Simulation summary

Within DFT-HSE06, ordered Sn₀.₂₅Si₀.₂₅Ge₀.₅ (space group P3m1) (P3m1 ordering, 33% unlike pairs) (remark: doubtful: the step to a band edge, which was taken from another method's bands, may not hold here) is found to have a calculated band gap of 0.00 eV.

AlMnBi₂O₆ (space group R3) was studied in DFT-PBEsol, where its calculated band gap equals 0.00 eV.

A two-dimensional (2D) nanosheet of AgBr was studied in vdW-DF, where its calculated band gap equals 2.08 eV.

Within WC, Al₂SbBi (space group R3m) is found to have a calculated band gap of 0.46 eV.

GaBi₂ScO₆ (space group R3̄) was studied in mBJ, where its calculated band gap equals 3.61 eV.

Within DFT-r2SCAN, GeC (space group P3m1) (-3% (0001) biaxial strain) is found to have a calculated band gap of 2.21 eV.

Within HSE06@PBE, KSbS₂ (space group C2/c) (applied [001]–[010] shear of +2.25%) is found to have a calculated band gap of 2.28 eV. When unstrained KSbS2 (C2/c) is measured, the band gap is 1.67 eV (polycrystal, 300 K, database entry flagged as not calculated).

Within PBE+D3(BJ), zinc-blende ZnSe (space group F4̄3m) is found to have a calculated band gap of 1.41 eV. In the lab, it shows a band gap of 2.58 eV (298 K).